HSE06@PBE run on Ca₂Mg₄SbBi₃ [Cm], using the Ca₂Mg₄AsBi₃ cell parameters finished: theoretical Eg (direct) = 1.506 eV
HSE06@PBE run on BaAl2ZrO6 [R32] finished: theoretical Eg (direct) = 5.038 eV
HSE06@PBE run on ordered In₀.₅GaAl₀.₅O₃ [R3], ε_biax = +2.4% in the (0001) plane finished: theoretical Eg (direct) = 3.985 eV
PBEsol run on SnSe2 [Fd-3m] finished: theoretical Eg (direct) = 0.358 eV [experiment: SnSe2 (CdI2 type, P-3m1): smallest direct gap = 1.62 eV (single crystal, 300 K, forbidden direct transitions, optical absorption edge)]
LDA run on Sc3GaN4 [Pmmm] finished: theoretical Eg (direct) = 0.407 eV
GFN1-xTB (tight binding) run on ordered Si₀.₅Ge₀.₅ [P6̄m2] (remark: doubtful: the gap is so narrow that the bands may be crossed or inverted) finished: theoretical Eg (direct) = 0.417 eV
r²SCAN run on 8H-ZnS, ε_biax = +0.8% in the (0001) plane finished: theoretical Eg (direct) = 2.659 eV [experiment: unstrained ZnS (8H, P63mc): band gap = 3.83 eV]
PBE0@PBE run on InSe, two-dimensional crystal finished: theoretical Eg (direct) = 3.552 eV
PBEsol run on TiO₂-II, +2% [010] uniaxial strain, lateral dimensions fixed finished: theoretical Eg (direct) = 2.608 eV [experiment: unstrained TiO2 (anatase, I41/amd): smallest direct gap = 3.98 eV (experiment quoted from earlier work)]
WC run on Sb₂SeTe₂, two-dimensional crystal finished: theoretical Eg (direct) = 0.891 eV
RPBE run on PbSiC2 [R3m] finished: theoretical Eg (direct) = 0.690 eV
TPSS run on ordered Sc₀.₂₅Al₀.₇₅N [P3m1] finished: theoretical Eg (direct) = 3.147 eV